{"compound": "ilmenite-type magnesium metagermanate", "measured": "volume = 9.67 Å³/atom (diffraction)", "method": "mBEEF", "remark": "doubtful: the differences between the cells may be largely numerical noise or rounding", "average volume per atom [A^3/atom]": 9.7}